rVV10 run on Mn2VSe3 in Pm, manganese-site iron (8-fold site), site fraction 1/8 (remark: doubtful: the moment doesn't fit the electron count, so bands are partly filled on this k-mesh) finished: computed energy gap between occupied and unoccupied states = 0.000 eV
r2SCAN run on CdZn3SeTe3 in Cm finished: hole eff. mass (directional harmonic avg.) = 0.239 m₀
PET-OMat-S (machine-learned potential) run on Ga6PtCuPd8Ce4 in I-42m finished: mean atomic volume = 19 Å³/atom
HSE06 run on NbTi2Sb in P4/mmm, (110) slab, film thickness 4.9 Å (remark: doubtful: it includes the strain energy of another functional's geometry) finished: surface energy = 1.4 J/m²
SOGGA run on NiHfGe2 in P4/nmm, (100) slab, film thickness 7.6 Å finished: D(E) averaged from about 0.2 eV below to about 0.2 eV above EF = 0.653 states/eV per atom
PBEsol+DMFT run on Co2Ru3Mo2 in P3m1 finished: max. long-lived d moment (PM state) = 0.810 μB, largest instantaneous d-shell moment m_inst = 1.762 μB
PBEsol run on L10 HgPd finished: mean atomic volume = 17 Å³/atom [experiment: volume 16.95 Å³/atom (diffraction)]
PBEsol run on PtCuSr3O6 in C2/c, platinum-site chromium, site fraction 1/4 (remark: not the ground state; doubtful: the moment doesn't fit the electron count, so bands are partly filled on this k-mesh) finished: net magnetic moment of the simulation cell (spin only) = 5.679 μB, largest local magnetic moment (spin contribution) = 1.581 μB